neighborite (sodium magnesium fluoride) by PBE+D3 -> bulk elastic modulus 72 GPa; vs measured: bulk modulus = 75.7 GPa (orthorhombic perovskite, single crystal, 298 K, adiabatic)
tetragonal Pb₂CsBr₅ by optB86b-vdW, Reuss's bound, as under hydrostatic pressure -> bulk elastic modulus 17 GPa; vs measured: bulk modulus = 11.5 GPa (tetragonal layered, high-pressure diffraction)